Calculated properties

Q: What does DFT (r2SCAN) give for tetragonal OsRu8 (I4/mmm)?
A: The bulk modulus K is 343 GPa.

Q: What does DFT (r2SCAN) give for monoclinic Nb5Ti (C2/m)?
A: The bulk modulus K is 163 GPa.

Task: estimate the r2SCAN+U+rVV10 result for orthorhombic VOCl (Pmmn).
Answer: bulk modulus K 45 GPa

Q: What does DFT (r2SCAN) give for monoclinic Cd3NaRbO4 (Cm)?
A: The bulk modulus K is 63 GPa.

Task: estimate the DFT (r2SCAN) result for orthorhombic Cu3AsSe4 (Pmn2_1).
Answer: bulk modulus K 68 GPa

Task: estimate the DFT (r2SCAN) result for orthorhombic MnTaP (Pnma).
Answer: bulk modulus K 201 GPa

Q: What does r2SCAN+rVV10 give for monoclinic CoTa2Si2 (C2/m)?
A: The bulk modulus K is 234 GPa.

Q: What does DFT (r2SCAN) give for tetragonal Ga4Na (I4/mmm)?
A: The bulk modulus K is 52 GPa.

Q: What does DFT (r2SCAN) give for rhombohedral Ga2Ta5C3 (R-3m)?
A: The bulk modulus K is 230 GPa.

Task: estimate the DFT (r2SCAN) result for tetragonal FeMnLaSi2 (P4/nmm).
Answer: bulk modulus K 91 GPa

Q: What does DFT (r2SCAN) give for tetragonal SnMg (P4/mmm)?
A: The bulk modulus K is 51 GPa.

Task: estimate the r2SCAN+rVV10 result for hexagonal CePO4.
Answer: bulk modulus K 103 GPa
As measured, CePO4 (P21/c) has a bulk modulus of 121 GPa (polycrystal).

Task: estimate the r2SCAN+rVV10 result for rock-salt PbPo.
Answer: bulk modulus K 42 GPa

Q: What does DFT (r2SCAN) give for Sc3Pt2In3 (Cmcm)?
A: The bulk modulus K is 93 GPa.

Task: estimate the DFT (r2SCAN) result for orthorhombic La3SbO7 (Cmcm).
Answer: bulk modulus K 129 GPa

Task: estimate the DFT (r2SCAN) result for trigonal Ta2Ti3C4 (P-3m1).
Answer: bulk modulus K 261 GPa

Task: estimate the DFT (r2SCAN) result for monoclinic Mo2ZnO7 (P2_1).
Answer: bulk modulus K 15 GPa

Q: What does DFT (r2SCAN) give for orthorhombic Zr2HfC2 (Fddd)?
A: The bulk modulus K is 168 GPa.

Task: estimate the DFT-PBEsol result for tetragonal Ni2Y5Sb (I4/mcm).
Answer: bulk modulus K 69 GPa

Q: What does DFT (r2SCAN) give for rhombohedral Y4N3S (R-3m)?
A: The bulk modulus K is 142 GPa.

Task: estimate the DFT (r2SCAN) result for rhombohedral Sc8CN3 (R-3m).
Answer: bulk modulus K 102 GPa

Q: What does DFT (r2SCAN) give for cubic Hf3GeO8 (P-43m)?
A: The bulk modulus K is 248 GPa.

Q: What does DFT (r2SCAN) give for rhombohedral AlY9Ge3S21 (R3)?
A: The bulk modulus K is 66 GPa.

Q: What does DFT (r2SCAN) give for orthorhombic BeZr3O (Cmcm)?
A: The bulk modulus K is 140 GPa.

Q: What does DFT (r2SCAN) give for orthorhombic ordered Hf0.5Ti1.5N (Amm2)?
A: The bulk modulus K is 210 GPa.

Q: What does DFT-PBEsol give for B20 CrSi?
A: The bulk modulus K is 221 GPa.

Q: What does DFT (r2SCAN) give for orthorhombic PdNa2Se2 (Cmc2_1)?
A: The bulk modulus K is 36 GPa.

Q: What does DFT (r2SCAN) give for orthorhombic CrVAs2 (Pmc2_1)?
A: The bulk modulus K is 95 GPa.

Task: estimate the DFT (r2SCAN) result for Rb3FeO3 (C2/m).
Answer: bulk modulus K 40 GPa

Task: estimate the DFT (r2SCAN) result for olivine-type Mg2SiS4.
Answer: bulk modulus K 60 GPa

Task: estimate the r2SCAN+U result for triclinic CuCd2P2O8 (P-1).
Answer: bulk modulus K 83 GPa

Task: estimate the DFT-PBEsol result for Cu2HgSnTe4 (I-42m).
Answer: bulk modulus K 51 GPa